DFT results

Q: What does DFT (PBE) give for a Pb atom occupying a Cu lattice site (Pb$_{Cu}$) in 3R-copper indium oxide (1 in 7)?
A: The calculated widest gap near the Fermi level is 0.669 eV and the calculated gap between filled and empty levels is 0.000 eV.

Q: What does hybrid DFT (HSE06) give for a neutral Li-on-Te antisite in KLiTe (P4/nmm) (under +1.5% of biaxial strain in the (001) plane, 24-atom cell) (remark: doubtful: the moment doesn't fit the electron count, so bands are partly filled on this k-mesh)?
A: The calculated widest gap near the Fermi level is 0.970 eV, the calculated gap between filled and empty levels is 0.000 eV, the net spin moment of the cell is 0.750 μB and the largest spin moment on one atom is 0.033 μB.

As measured, undoped TiO2 (rutile, P42/mnm) has a band gap of 3.06 eV (298 K).
Q: What does DFT (PBEsol) give for a W atom occupying a Ti lattice site (W$_{Ti}$) in rutile (titanium(IV) oxide) (1 in 8)?
A: The calculated widest gap near the Fermi level is 1.862 eV and the calculated gap between filled and empty levels is 0.000 eV.

Task: estimate the AM05 result for Mg substituting for Ni in K2NiF4 (I4/mmm) (1 in 4).
Answer: calculated widest gap near the Fermi level 2.151 eV and calculated gap between filled and empty levels 1.125 eV

Measurements on Si0.8Ge0.2 (alloy, amorphous) find an optical gap of 1.62 eV (film, hydrogenated (a-Si1-xGex:H), glow discharge).
Task: estimate the PW91 result for a P atom occupying a Si lattice site (P$_{Si}$) (site 1 of 8) in GeSi$_{4}$ (No. 8) (1 in 24).
Answer: calculated widest gap near the Fermi level 0.520 eV and calculated gap between filled and empty levels 0.000 eV

Q: What does DFT (r2SCAN) give for Cu$_{4}$Cl$_{3}$Br (No. 156)?
A: The calculated widest gap near the Fermi level is 0.943 eV and the calculated gap between filled and empty levels is 0.943 eV.

Measurements on undoped GaN (wurtzite, P63mc) find a band gap of 3.42 eV (300 K).
Q: What does DFT (PBEsol) give for a neutral H interstitial defect (H$_{i}$) in hexagonal gallium mononitride (36-atom cell)?
A: The calculated widest gap near the Fermi level is 1.750 eV and the calculated gap between filled and empty levels is 0.000 eV.

Q: What does PBE+D3(BJ) give for the neutral Si vacancy (V$_{Si}$) in ZnSiN$_{2}$ (zinc silicon nitride) (No. 160) (28-atom cell) (remark: doubtful: the moment doesn't fit the electron count, so bands are partly filled on this k-mesh)?
A: The calculated widest gap near the Fermi level is 1.752 eV and the calculated gap between filled and empty levels is 0.000 eV.

Task: estimate the DFT (r2SCAN) result for a Bi atom occupying a Sn lattice site (Bi$_{Sn}$) in dolomite-type SrB$_{2}$SnO$_{6}$ (1 in 4).
Answer: calculated widest gap near the Fermi level 2.998 eV and calculated gap between filled and empty levels 0.386 eV

Q: What does DFT (LDA) give for the neutral As vacancy (V$_{As}$) (site 1 of 4) in AlGaAs$_{2}$ (No. 8) (36-atom cell)?
A: The calculated widest gap near the Fermi level is 0.284 eV and the calculated gap between filled and empty levels is 0.000 eV.

Q: What does GFN1-xTB (tight binding) give for a neutral Ge interstitial in Si5GeN8 (Pm) (28-atom cell) (remark: doubtful)?
A: The calculated widest gap near the Fermi level is 1.487 eV.

In the lab, undoped Y2O3 (Ia-3) shows a band gap of 5.5 eV.
Task: estimate the DFT (PBEsol) result for a neutral O interstitial (O$_{i}$) in hexagonal yttrium sesquioxide (No. 164) (30-atom cell).
Answer: calculated widest gap near the Fermi level 3.922 eV and calculated gap between filled and empty levels 3.922 eV

Measurements on undoped Ga2PAs (alloy, F-43m) find a band gap of 2.0 eV (300 K).
Task: estimate the DFT (PBEsol) result for a neutral Cu interstitial defect (Cu$_{i}$) in Ga$_{2}$PAs (No. 6) (24-atom cell).
Answer: calculated widest gap near the Fermi level 0.326 eV and calculated gap between filled and empty levels 0.000 eV

Q: What does DFT (PBE) give for ScInAl$_{2}$O$_{6}$ (No. 146)?
A: The calculated widest gap near the Fermi level is 3.547 eV and the calculated gap between filled and empty levels is 3.547 eV.

Task: estimate the DFT (r2SCAN) result for the neutral Rb vacancy (V$_{Rb}$) (site 1 of 2) in Rb$_{2}$CaSnCl$_{6}$ (No. 146) (30-atom cell).
Answer: calculated widest gap near the Fermi level 3.249 eV and calculated gap between filled and empty levels 0.451 eV

Q: What does HSE06@PBE give for ZrSi$_{2}$N$_{4}$ (No. 6)?
A: The calculated widest gap near the Fermi level is 3.466 eV and the calculated gap between filled and empty levels is 3.466 eV.